Calculated properties

| crystal | symmetry | system | theory | remark | result | measured |
|---|---|---|---|---|---|---|
| monoclinic Y$_{2}$GeO$_{5}$ | C2/c, monoclinic | +2.4% isotropic strain within the (100) plane | PET-OMat-S (machine-learned potential) | - | E$_{strained}$ − E$_{unstrained}$ 5.754 meV atom⁻¹; direction-averaged in-plane stress σ$_{ip}$ (positive for tension) 2.596 GPa | - |
| monoclinic SnSi$_{3}$O$_{8}$ | C2/m, monoclinic | uniaxial strain ∥ [010]: -1% | PET-MAD-S 1.6 (machine-learned potential) | - | average volume per atom 8.7 Å^3/atom | - |
| Ti2CoNi3Si6 | Amm2 | +3% uniaxial strain along [001], other dimensions held | DFT-PBE | - | DOS within ~0.4 eV of E$_{F}$ 0.329 states/eV per atom | - |
| hexagonal NbP | P$\bar{6}$m2, hexagonal | +1.5% biaxial strain in (0001), no Poisson relaxation | MS2 | - | DOS within ~0.2 eV of E$_{F}$ 0.226 states/eV per atom; Fermi-surface average of v$_{F}$ 3.452 10⁵ m/s | - |
| PdSi | I4/mcm | - | DFT-PBEsol | - | average volume per atom 19.3 Å^3/atom | PdSi (Pnma): volume = 14.65 Å³/atom (diffraction) |
| hexagonal LaPtSn | P$\bar{6}$2m, hexagonal | - | DFT-PBEsol | - | DOS within ~0.2 eV of E$_{F}$ 0.294 states/eV per atom | - |
| monoclinic HfWTa$_{2}$Si$_{4}$ | Pm, monoclinic | - | PET-OMat-S (machine-learned potential) | without LO-TO splitting | maximum zone-center phonon frequency (no LO-TO splitting) 433 cm⁻¹ | - |
| tetragonal Cs$_{2}$PbSnBr$_{6}$ | P4/m, tetragonal | - | DFT-PBEsol | - | crystallographic density D$_{x}$ 4.616 g/cm^3; avg. NN distance r$_{NN}$ 3.073 Å; cell parameter a 8.071 Å; lattice parameter c 5.915 Å; average of the 2 shortest interatomic distances from the Br site 2.941 Å | - |
| monoclinic Mg$_{5}$ZnO$_{6}$ | C2/m, monoclinic | - | DFT-PBEsol | - | calculated electronic band gap 3.61 eV | - |
| rhombohedral TiNbC$_{2}$ | R$\bar{3}$m, rhombohedral | - | DFT-PBE | - | formation energy from the elements -0.79 eV/atom | - |
| orthorhombic BaSrZr$_{2}$O$_{6}$ | Amm2, orthorhombic | -1% isotropic strain within the (001) plane | rigid-ion Morse (force field) | doubtful | average volume per atom 14.4 Å^3/atom | - |
| WSe$_{2}$ | - | sheet | r²SCAN+rVV10 | - | ionisation energy 5.34 eV | - |
| hexagonal AuCuV$_{2}$Se$_{4}$ | P$\bar{6}$m2, hexagonal | P = 15 GPa | DFT-PBE | - | DOS within ~0.2 eV of E$_{F}$ 0.398 states/eV per atom | - |
| KNi2PBr | I4mm | - | DFT-PBE | - | average volume per atom 20.5 Å^3/atom | - |
| cubic Rh | Fm$\bar{3}$m, cubic | - | DFT (LDA) | - | second-order elastic constant C$_{44}$ 219.9 GPa | C44 = 184 GPa (single crystal) |
| chalcopyrite ZnGeAs$_{2}$ | - | +4.5% biaxial strain in (001), no Poisson relaxation | DFT (r2SCAN) | - | avg. NN distance r$_{NN}$ 2.514 Å; minimum first-shell coordination distance d$_{min}$ of Ge 2.506 Å; longest Ge bond length in the first coordination shell 2.506 Å | - |